Formula & Space group & System & Theory & Remark & Result & measured \\
\hline
Hf5ZrRu6 & Cmmm & (010) surface, 20.5 Å film & hybrid DFT (HSE06) & - & calculated VBM–CBM gap 0.00 eV & - \\
Cs2IrOCl5 & Cmcm & (001) surface, 8.6 Å film & DFT (r2SCAN) & - & maximum atom-resolved spin moment 0.809 μB & - \\
Tl2Fe3S4 & C2/m & neutral Fe-on-Tl antisite, 36-atom cell & hybrid DFT (HSE06) & - & total magnetization of the cell 51 μB; maximum atom-resolved spin moment 3.608 μB & - \\
NiAgCu2 intermetallic & #139 & (1 0 0) slab, 7.5 Å film & WC & doubtful: it includes the strain energy of another functional's geometry & E_surf 1.88 J/m² & - \\
RbCa2Cl5 & Immm & neutral Cl vacancy (3-fold site), 32-atom cell & DFT (r2SCAN) & - & total magnetization of the cell 1 μB; maximum atom-resolved spin moment 0.060 μB & - \\
TaW3N4 (tantalum tungsten nitride) & #187 & O on the N site (next to 3 Ta and 3 W), 1 in 16 & DFT-PBEsol & - & density of electronic states g(E) within roughly 0.4 eV on either side of the Fermi level 0.445 states/eV per atom & - \\
Mg2Rh2Al intermetallic & #127 & - & DFT (r2SCAN) & - & density of electronic states g(E) within roughly 0.4 eV on either side of the Fermi level 0.248 states/eV per atom & - \\
Pd5Au intermetallic & #123 & - & hybrid DFT (HSE06) & - & density of electronic states g(E) within roughly 0.4 eV on either side of the Fermi level 0.982 states/eV per atom & - \\
Sr2AgGa & P4/mmm & (110) surface, 5.4 Å film & DFT (r2SCAN) & - & E_surf 0.48 J/m² & - \\
lutetium monosilicate & #14 & H on the O site (site 2 of 5), 1 in 20 & hybrid DFT (HSE06) & - & calculated widest band gap in the vicinity of the Fermi level 4.262 eV; calculated highest occupied to lowest unoccupied eigenvalue gap 1.596 eV; total magnetization of the cell 1 μB; maximum atom-resolved spin moment 0.085 μB & undoped Lu2SiO5 (C2/c): optical gap 6.6 eV (8 K) \\
RhCsSeS & #160 & - & RPA@r²SCAN & - & ΔE_mix vs. R-3m CsRhSe2 and R-3m CsRhS2 7.158 meV atom⁻¹ & - \\
LaNiAgSi2 (lanthanum nickel silver silicide) & #129 & - & WC & doubtful: it includes the strain energy of another functional's geometry & formation energy from the elements -0.69 eV/atom & - \\
C40 tantalum disilicide & - & La on the Ta site, 1 in 18 & PET-OMat-S (machine-learned potential) & - & substitutional energy 3.51 eV & - \\
Au2Ag3 & Fdd2 & - & DFT (r2SCAN) & - & formation energy from the elements -0.03 eV/atom & - \\
Al2Ga2P3As & #156 & neutral Al vacancy defect (next to 4 P), 32-atom cell & PBEsol+D3 & - & maximum atom-resolved spin moment 0.195 μB & - \\
Ta8Ru intermetallic & #139 & - & r²SCAN+SOC & doubtful: it includes the strain energy of another functional's geometry & formation energy from the elements -0.15 eV/atom & - \\